Crystal, Symmetry, System, lab value, Functional, Remark, Highest optical phonon frequency at Γ [cm⁻¹]
In2TeSe, R3m, -, -, PET-OMat-S+D3(BJ) (machine-learned potential), without LO-TO splitting, 208
AlH3, R-3c, at 3 GPa, -, WC, without LO-TO splitting, 1895
trigonal GaInN₂, P3m1, -, -, PBEsol+D3(BJ), without LO-TO splitting, 668
CdZnS2, P3m1, on the lattice of CdZnSe2, -, PET-MAD-S 1.6 (machine-learned potential), without LO-TO splitting, 267
monoclinic In₃ScO₆, Cm, -, -, MACE-MPA-0 (machine-learned potential), without LO-TO splitting, 619
titanium nitride, -, "+1.5% uniaxial deformation along [111], cell otherwise fixed", -, GFN1-xTB (tight binding), without LO-TO splitting, 270
tetragonal Pd₂CaP₂, I4/mmm, -, -, r2SCAN, without LO-TO splitting, 452
ZnO, F-43m, -0.5% biaxial strain in the (111) plane, "ZnO (P63mc): highest zone-centre phonon 552 cm⁻¹ (the silent B1 mode, at 10 K, by inelastic neutron scattering, on a single crystal)", LDA+U, without LO-TO splitting, 432
B2 nickel monoaluminide, -, biaxially strained by -0.8% in the (111) plane, -, PET-OMat-S (machine-learned potential), without LO-TO splitting, 306
tetragonal BiCdBaF, P4/nmm, "+2% uniaxial deformation along [001], cell otherwise fixed", -, PET-MAD-S 1.6 (machine-learned potential), without LO-TO splitting, 212
hexagonal GaInSSe, P6̄m2, biaxially strained by -0.75% in the (0001) plane, -, PET-OMAD-S+D3(BJ) (machine-learned potential), without LO-TO splitting, 329
cubic barium zirconate, Pm3̄m, +0.8% axial strain in the [111] direction, "unstrained BaZrO3 (cubic perovskite, Pm-3m): highest zone-centre phonon 516 cm⁻¹ (single crystal, infrared reflectivity with Kramers-Kronig analysis)", LDA, without LO-TO splitting, 522
trigonal CuTi, P3m1, -, -, MACE-MPA-0 (machine-learned potential), without LO-TO splitting, 228
tetragonal MoIn₂O₆, P4₂/mnm, -, -, r2SCAN, without LO-TO splitting, 811
InBCO, -, sheet, -, PBE, without LO-TO splitting, 813
zinc-blende silicon carbide, -, biaxially strained by -0.5% in the (111) plane, "unstrained SiC (3C (zinc blende), F-43m): highest zone-centre phonon 797.5 cm⁻¹ (292 K, FTIR reflectance)", PET-OMat-S (machine-learned potential), without LO-TO splitting, 788